DFT results

r2SCAN + spin-orbit coupling gives AM-1 (Na2TiSi4O11·2H2O) a valence spin splitting of 1 meV and a conduction spin splitting of 0.00 meV.
In experiments on YRh2 (Fd-3m), the volume is 17.56 Å³/atom (diffraction). r2SCAN predicts that YRh2 in P63/mmc has a volume of 17.6 Å³ per atom.
r2SCAN+U gives Mg(VO)2(PO4)2 in C2 a nearest neighbours (P–O) of 1.52 Å, a nearest neighbours (V–O) of 1.60 Å and a nearest neighbours (Mg–O) of 2.03 Å.
r2SCAN gives La6CuIn5 in Cmmm a permittivity at 633 nm (ε1) of -1.2 and a permittivity at 633 nm (ε2) of 20.
r2SCAN predicts that Pd4SbAs in Cmc21 has a width of hyperbolic range of 0.00 eV and a mean interband ε2 from 800 to 2500 nm of 50.
r2SCAN predicts that NbFeNiRu in Pmmm has a site moments (Nb) of -0.33 μB, a site moments (Fe) of 2.72 μB, a site moments (Ni) of 0.19 μB and a site moments (Ru) of 0.31 μB.
r2SCAN predicts that Hf3Rh4Al in P4/mmm has a unscreened plasma energy of free electrons of 4.89 eV, a least unscreened plasma energy over polarisations of 2.93 eV, a lowest plasmon of 13.15 eV, a sunlight absorbed by an opaque piece of 46 %, a daylight through a 10 nm film of 42 % and a width of hyperbolic range of 0.00 eV.
r2SCAN gives Ni8AlB2 in C2/m an electrons per atom (filled shells, Ni 3d) of 8.8, a band centre from the Fermi level (filled shells, Ni 3d) of -2.00 eV, an electrons per atom (filled shells, Al 3p) of 2.5, a band centre from the Fermi level (filled shells, Al 3p) of -3.91 eV, an electrons per atom (filled shells, B 2p) of 2.8 and a band centre from the Fermi level (filled shells, B 2p) of -4.64 eV.